Simulation summary

At the r²SCAN+rVV10 level, AuK3Se2 (R-3c) shows a volume of 34 Å3/atom. Experimentally, AuK3Se2 (R-3c) has a volume of 34.49 Å³/atom (diffraction).

At the HSE06 level, Au2CaO4 (I4_1/a) shows a calculated Eg of 3.4 eV.